MgV3O4 (I4/mmm)
functional: r2SCAN
bulk modulus B: 187 GPa

Y3P (P63/mmc)
functional: PBEsol
bulk modulus B: 49 GPa

Be2RuNi2Zr (Cmmm)
functional: r2SCAN
bulk modulus B: 189 GPa

AlGaZn2Ir4 (P4/mmm)
functional: r2SCAN
bulk modulus B: 243 GPa

In2Au8Ag (Immm)
functional: r2SCAN
bulk modulus B: 121 GPa

CdSr2SiF2 (P63/mmc)
functional: r2SCAN
bulk modulus B: 54 GPa

GaBiGe10O24 (Cmm2)
functional: r2SCAN
bulk modulus B: 233 GPa

rhombohedral AlLaO3
functional: r2SCAN
bulk modulus B: 201 GPa
measured: bulk modulus = 190 GPa

B2 TiCo (Pm-3m)
functional: r2SCAN
bulk modulus B: 160 GPa
measured: bulk modulus = 154 GPa

AlTa6C6O2 (P-4m2)
functional: r2SCAN
bulk modulus B: 292 GPa

Ti3PbSr4O12 (P21)
functional: PBEsol
bulk modulus B: 143 GPa

Ru2YSi2 (I4/mmm)
functional: r2SCAN
bulk modulus B: 160 GPa

Y3TaO7 (C2221)
functional: r2SCAN
bulk modulus B: 148 GPa

Mg2CaN2 (P-3m1)
functional: r2SCAN
bulk modulus B: 111 GPa

HfY4C9 (I4/mmm)
functional: r2SCAN
bulk modulus B: 136 GPa

Sn2CdTi2Hf7 (P4/mmm)
functional: r2SCAN
bulk modulus B: 109 GPa

HfBe2F8 (P4/nnc)
functional: r2SCAN
bulk modulus B: 55 GPa

ReBa3N4Br (Pnma)
functional: r2SCAN+rVV10
bulk modulus B: 58 GPa

eta-Mn3N2
functional: r2SCAN+rVV10
bulk modulus B: 139 GPa

Cd3GeO5 (P4/nmm)
functional: r2SCAN
bulk modulus B: 130 GPa

RuB (P-6m2)
functional: r2SCAN
bulk modulus B: 325 GPa
measured: bulk modulus = 261 GPa (powder)

In7Pd3 (Im-3m)
functional: r2SCAN
bulk modulus B: 86 GPa

SnIn3O6 (R-3)
functional: r2SCAN
bulk modulus B: 152 GPa

AlScYLaO6 (P42)
functional: r2SCAN
bulk modulus B: 186 GPa

W4VTa4Ti (R-3m)
functional: r2SCAN
bulk modulus B: 225 GPa

MgHf2Os (Fm-3m)
functional: r2SCAN
bulk modulus B: 152 GPa

Zr3Al (Pm-3m)
functional: r2SCAN
bulk modulus B: 102 GPa

Y2CTe (P63/mmc)
functional: r2SCAN+rVV10
bulk modulus B: 94 GPa

CrB2 (R-3m)
functional: r2SCAN
bulk modulus B: 281 GPa
measured: CrB2 (P6/mmm): bulk modulus = 240.2 GPa (single crystal, 300 K, rectangular parallelepiped resonance)

CsRb2YNb2O8 (P-3m1)
functional: r2SCAN
bulk modulus B: 44 GPa

SrTaN2 (R-3m)
functional: r2SCAN
bulk modulus B: 197 GPa

CaSb (P63/mmc)
functional: r2SCAN
bulk modulus B: 38 GPa